First-principles data

[DFT (PBEsol)] A15 Cr3Rh: computed VBM–CBM gap = 0.00 eV [experiment: band gap = 0 eV (A15, a metal, no gap)]
[r2SCAN+D3(BJ)] 3R-NbS2 in R3m, +1% uniaxial strain along [11-20]: computed VBM–CBM gap = 0.00 eV [experiment: unstrained NbS2 (P63/mmc): band gap = 0 eV (a metal, no gap)]
[vdW-DF3-opt1] Ti3CoS6 in No. 148: computed VBM–CBM gap = 0.00 eV [experiment: Co0.3333TiS2 (alloy): band gap = 0 eV (a metal, no gap)]
[hybrid DFT (HSE06)] TaTi7N4 in P3m1: computed VBM–CBM gap = 0.00 eV
[DFT (r2SCAN)] Pb4CdSe5 in No. 71: computed VBM–CBM gap = 0.75 eV
[DFT-LDA] AsNS2Cl6 in No. 71, on the lattice of SbNS2Cl6: computed VBM–CBM gap = 0.94 eV
[hybrid DFT (HSE06)] CaZrO3 in No. 38, on the lattice of PbZrO3: computed VBM–CBM gap = 5.08 eV
[hybrid DFT (HSE06)] KVS2O8 in No. 12: computed VBM–CBM gap = 2.82 eV
[vdW-DF-C09] Sc2Se in No. 164: computed VBM–CBM gap = 0.00 eV
[LDA (VWN)] Co3Ni2Cu in No. 156: computed VBM–CBM gap = 0.00 eV
[HSE06+D3(BJ)] C20H18 in No. 5, at 4.5 GPa: computed VBM–CBM gap = 3.60 eV
[mTASK] MgAl2Te4 in I422, at 4 GPa: computed VBM–CBM gap = 1.64 eV